the Boltzmann equation for a metal (r²SCAN, scaled by Ziman's formula, with PBEsol's spin-orbit correction) run on tetragonal Ni1 Sb4 Sn1 Zr10 in I422 finished: phonon-limited resistivity at 77 K from the Ziman formula (r2SCAN, including any spin-orbit correction) = 17.20 uOhm cm
DD-RSH-CAM with spin-orbit coupling run on orthorhombic Al3 Ga1 N4 in Pmn2_1 finished: theoretical E_gap = 5.73 eV; vs experiment: Al0.75Ga0.25N (alloy, wurtzite, P63mc): band gap 5.25 eV (film, 300 K, deep-UV photoluminescence)
r2SCAN run on tetragonal As1 B1 Si2 in I-42d finished: volume per atom = 16.2 Å3/atom
r2SCAN run on cubic Ca4 Rh3 in I-43d finished: volume per atom = 22.6 Å3/atom
MPB, on r²SCAN+rVV10 with the gap of HSE06 run on orthorhombic Ag1 Ga1 Se1 Te1 in I2_12_12_1 finished: smallest centre-to-centre separation of a waveguide pair at λ = 1550 nm = 1269 nm
AMSET without the carriers' screening of phonons (r²SCAN's bands fitted to HSE06's, with spin-orbit coupling) run on tetragonal Al2 Si1 Te1 in I-42d finished: POP share of the total hole scattering rate at 600 K (pure crystal) = 87 %, ratio of the maximum p-type power factor along the best axis to the worst-axis power factor at the same carrier concentration (AMSET, 600 K) = 1.2, maximum p-type power factor along the best axis at 600 K from AMSET = 34.3 μW/(cm K²), p-type conductivity at p = 10¹⁹ cm⁻³ and 600 K (AMSET) = 65 S/cm, μp from AMSET at 600 K and 10¹⁹ holes/cm³ = 40 cm2/V·s
r2SCAN run on MgCu2-type ScAl2 finished: r2SCAN resistivity of a square wire of width 8 nm at 300 K, including any spin-orbit correction = 32.1 uOhm cm, r2SCAN Drude scattering time τ of electrons at 300 K, including any SOC correction = 17.4 fs, Ziman resistivity ρe-ph at T = 77 K = 1.45 uOhm cm, unscreened free-carrier plasma energy (r2SCAN meta-GGA, any SOC correction included) = 4.17 eV, phonon-limited TCR at 300 K (r2SCAN, including any SOC correction) = 0.398 % per K, maximum-to-minimum directional resistivity ratio from r2SCAN with any spin-orbit coupling correction = 1.00
r²SCAN+rVV10 run on Ti3Sn in Cmcm finished: width of the photon-energy range with indefinite permittivity = 0.00 eV, chroma √(a*² + b*²) = 1, lightness L* = 76, a* = 0.00, CIE 1976 colour parameter b* = 1, lowest plasma energy Ep over electric-field directions = 1.41 eV
Boltzmann equation in r²SCAN run on monoclinic In2 O1 Y4 in P2_1/m finished: proportion of κL due to wave-like phonon tunnelling at 300 K (Boltzmann equation, r2SCAN) = 6.47 %, mean phonon Γ/ω (r2SCAN, 300 K) = 1.9 %
r2SCAN run on Zr2Ni3 in Cmcm finished: crystal density = 7.94 g/cc, ΔE vs. competing phases = 94 meV atom⁻¹, E_coh per atom = 5.41 eV/atom, density of states at the Fermi level = 0.64 per eV per atom; vs experiment: Zr2Ni3 (amorphous): density 7.81 g/cm³
r2SCAN run on GaCrO3 in C2/c finished: bulk modulus B = 193 GPa
r2SCAN run on Li3YAs2 in P-3m1 finished: magnetic moment = 0.00 μB/atom